DFT results

crystal & symmetry & system & theory & calculated energy band gap [eV] & experiment \\
\hline
Ga3PAsSb (010) & Cm & thickness t = 8.2 Å & PBE+D3(BJ) & 1.03 & - \\
CrSeTe & P3m1 & sheet, 1 layer & vdW-DF-cx & 0.00 & - \\
KBi4O6I & P6/mmm & - & DFT-PBEsol & 1.96 & - \\
GaBAsSb & R3m & - & HSE06@PBE & 1.21 & - \\
ordered Mg0.5Zn0.5Se (11-20) & P3m1 & thickness t = 8.3 Å & PBE0@PBE & 4.09 & - \\
HfZrTi2O8 & Cm & - & DFT-r2SCAN & 3.31 & - \\
L12 Au3Cu (111) & - & thickness t = 9.2 Å & PW91 & 0.00 & bulk Au3Cu (ordered L1_2, Pm-3m): band gap = 0 eV (metallic, no gap) \\
ordered Mg0.8Zn0.2O & R-3m & - & DFT-HSE06 & 5.07 & - \\
CsGaS2-mC16 & C2/c & - & PBE+D3(BJ) & 2.98 & - \\
TlTiPSe5 & C2/m & - & PBE0 & 2.38 & - \\
Sc2TiSiO7 (010) & Cm & thickness t = 8.7 Å & DFT-PBEsol & 3.91 & - \\
ZnAg3 (0001) & P6_3/mmc & thickness t = 9.3 Å & WC & 0.00 & - \\
WSSe & Cm & atomically thin sheet, 1-layer-thick film & HSE06@PBE & 2.23 & WSSe (P3m1): optical gap = 1.9 eV (film, 1 layer, 0 K, photoluminescence) \\
hexagonal close-packed rhodium (11-20) & - & thickness t = 6.8 Å & DFT-PBEsol & 0.00 & bulk Rh (phase not stated): band gap = 0 eV (a metal, no gap) \\
indium monosulfide (InS) & P6_3/mmc & atomically thin sheet, 4L & DFT-PBE & 1.16 & bulk InS (orthorhombic, Pnnm): band gap = 2.11 eV (single crystal, 10 K, optical absorption) \\
gallium arsenide (GaAs) & - & (110) face, thickness t = 10.0 Å & HSE03 & 1.17 & bulk GaAs (sphalerite, F-43m): band gap = 1.43 eV (at Γ) \\